Task: estimate the DFT-PBEsol result for intermetallic Ti₃Rh₂In₃ (P6̄2m).
Answer: volume 17.2 Å³ per atom

Task: estimate the DFT-r2SCAN result for Cu2PdAuSn2 (P4/nmm).
Answer: volume 17.3 Å³ per atom

Q: What does MACE-MPA-0 (machine-learned potential) give for ordered Sr₀.₅Ca₀.₅Ti₂O₅ (P1)?
A: The volume is 13.5 Å³ per atom.

Q: What does DFT-PBEsol give for AlAgSeSO₈ (C2/m) (C2/m chemical order, 0% hetero-pairs)?
A: The volume is 12.8 Å³ per atom.

Task: estimate the DFT-PBEsol result for Mg4Sn2S3Te3 (P3m1).
Answer: volume 23.4 Å³ per atom

Task: estimate the AM05 result for chalcopyrite silver aluminum selenide (+1% equibiaxial strain in (001)).
Answer: volume 24.4 Å³ per atom
As measured, unstrained AgAlSe2 (I-42d) has a volume of 23.83 Å³/atom (diffraction).

Task: estimate the PET-OMat-S (machine-learned potential) result for intermetallic Au₂SnBi (P6̄m2).
Answer: volume 25.3 Å³ per atom

Task: estimate the GFN1-xTB (tight binding) result for ordered Si₀.₅Ge₀.₅ (P4̄m2) (+1.5% equibiaxial strain in (100)).
Answer: volume 23.6 Å³ per atom

Task: estimate the rVV10 result for C₃H₅N₉ (P1̄).
Answer: volume 9.7 Å³ per atom
Experiment gives it a volume of 9.92 Å³/atom (150 K, diffraction).

Task: estimate the r²SCAN+D3(BJ) result for GeTiSe₃ (R3̄) (P = 3 GPa).
Answer: volume 21.2 Å³ per atom

Task: estimate the DFT-PBEsol result for ZnCoBa₂O₂S₂ (P3m1) (+1.2% equibiaxial strain in (0001)).
Answer: volume 20.5 Å³ per atom

Q: What does SG4 give for Sn₆Si₃C (I4̄m2)?
A: The volume is 25.5 Å³ per atom.

Q: What does PET-OMAD-S (machine-learned potential) give for CuCsBr₂I (I4/mmm)?
A: The volume is 31.7 Å³ per atom.

Q: What does DFT-HSE06 give for intermetallic Mo₂Al₃ (I4/mmm) (P = 4.5 GPa)?
A: The volume is 14.8 Å³ per atom.

Q: What does DFT-r2SCAN give for the lead palladium oxide Pb₂Pd₃O₅ (Cmmm) (P = 15 GPa) (remark: doubtful)?
A: The volume is 13.0 Å³ per atom.

Q: What does DFT-r2SCAN give for Ti3Ru2Mg3 (P-62m)?
A: The volume is 17.3 Å³ per atom.